Simulation summary

HSE predicts that diaboleite (H₄Pb₂CuO₄Cl₂) has a calculated band gap of 3.36 eV.
r²SCAN predicts that Al₅Nb (R32) has a volume of 16.0 Å³/atom.
r²SCAN-L gives AuPd₃Lu (P1) a density of states within about 0.4 eV of the Fermi level of 0.502 states/eV per atom.
r²SCAN predicts that Zn₂HgMg₃S₆ (P1) (Cm chemical order, 40% hetero-pairs) has a calculated band gap of 2.32 eV.
GGA-PBEsol gives AlMn₂MoB₄ (Pmmm) (remark: without LO-TO splitting) a top optical phonon of 897 cm-1.
HSE06+BSE predicts that YCO (C2/m) has a refractive index at 589 nm with excitons of 2.272.
rev-vdW-DF2 gives ordered TiReS₃.₅Se₀.₅ (P3m1) (pressurized to 2 GPa) a volume of 17.8 Å³/atom.
GGA-PBEsol predicts that RhTlS₂ (R3m) has a lowest optical phonon at the zone centre (negative if imaginary) of 39.64 cm⁻¹.
GGA-PBEsol gives Ni₂Mn (Pnma) an energy of formation of -0.08 eV/atom.
r²SCAN+D3(BJ) predicts that MoSTe (P6₃mc) has a volume of 21.1 Å³/atom.
DSH predicts that MgNa2SnS4 (I-4) has a calculated band gap of 4.48 eV.
In experiments on unstrained Ga2O3 (α (corundum), R-3c), the smallest direct gap is 5.3 eV. HSE predicts that α-gallia (R3̄c) (+2.4% biaxial strain in (101̄0), no Poisson relaxation) has a calculated smallest direct gap of 4.226 eV, an energy relative to the unstrained cell of 16.63 meV/atom and a mean in-plane stress, positive in tension of 11.22 GPa.
r²SCAN predicts that Ga₂ZnLu₉ (Cmmm) has an energy of formation of -0.27 eV/atom.
SevenNet-l3i5 (machine-learned potential) gives ordered Si₀.₅Ge₀.₃₇₅Sn₀.₁₂₅ (Pmm2) a volume of 23.2 Å³/atom.
WC gives ordered In₂S₂Se₀.₅Te₀.₅ (C2/m) a density of states within about 0.2 eV of the Fermi level of 0.408 states/eV per atom.
When TaBiBa2O6 (R-3) is measured, the band gap is 3.2 eV (film, 40 nm, optical absorption). HSE predicts that monoclinic TaBiBa₂O₆ has a calculated band gap of 3.53 eV.